monoclinic CaI₆MgTl₂ [Pm, monoclinic] was studied in rVV10, where its mean atomic volume equals 39.4 Å³/atom. Within OFR2, A15 trichromium silicide (biaxial ε∥ = -3%, (111) plane) is found to have a mean atomic volume of 10.7 Å³/atom. In experiments on unstrained Cr3Si (Pm-3n), the volume is 11.81 Å³/atom (diffraction). cubic Cs₂F₆IrNa [Fm3̄m, cubic] was studied in DFT (LDA), where its mean atomic volume equals 15.1 Å³/atom. Within r2SCAN-L, Pt4NiAu [P4/mmm] is found to have a mean atomic volume of 15.3 Å³/atom. Within PET-OMat-S+D3(BJ) (machine-learned potential), cubic GaMgRhTi [F4̄3m, cubic] is found to have a mean atomic volume of 14.6 Å³/atom. Within SevenNet-0 (machine-learned potential), trigonal LuO₆SbSn [P312, trigonal] is found to have a mean atomic volume of 13.0 Å³/atom. Within r2SCAN+rVV10+SOC, monoclinic PbSSeSn [Cm, monoclinic] is found to have a mean atomic volume of 26.7 Å³/atom. Within DFT-HSE06, tetragonal Br₄CsI₂KTe [I4̄m2, tetragonal] is found to have a mean atomic volume of 40.6 Å³/atom. trigonal Pt₃Se₁₀SnZr [P3m1, trigonal] (1.5 GPa) was studied in rVV10, where its mean atomic volume equals 22.9 Å³/atom. Within DFT-PBEsol, hexagonal AgB₆Nb₂ [P6/mmm, hexagonal] is found to have a mean atomic volume of 9.4 Å³/atom. V2Ir3In [P4/mmm] was studied in DFT-HSE06, where its mean atomic volume equals 14.5 Å³/atom. half-Heusler FeSbTa (biaxial ε∥ = +2.4%, (111) plane) was studied in r2SCAN+rVV10, where its mean atomic volume equals 17.6 Å³/atom.